α-Ti | EAM (force field) | lowest zone-centre optic mode frequency (negative when imaginary): 119.3 cm-1
trigonal InAuAgSb (P3m1) | r²SCAN | ΔH_f: -0.10 eV atom⁻¹
marcasite FeS2 (Pnnm), +3% uniaxial strain along [001] | PBEsol | volume per atom: 13.2 A^3/atom [lab value: unstrained FeS2 (Pnnm): volume 13.61 Å³/atom (diffraction)]
defect chalcopyrite CdAl2Se4 (I-4) | LDA | volume per atom: 24.3 A^3/atom [lab value: volume 25.20 Å³/atom (diffraction)]
rock-salt CaS (Fm-3m) | PBEsol | volume per atom: 22.3 A^3/atom [lab value: volume 23.03 Å³/atom (diffraction)]
orthorhombic K2CuP (Cmcm) | PBEsol0 | calculated smallest direct gap: 2.622 eV
brucite MgH2O2 (P-3m1), +1% uniaxial strain along [11-20] | LDA | calculated band gap: 4.29 eV
zinc-blende SiGe (F-43m), +0.5% biaxial strain in the (001) plane | LDA | volume per atom: 20.7 A^3/atom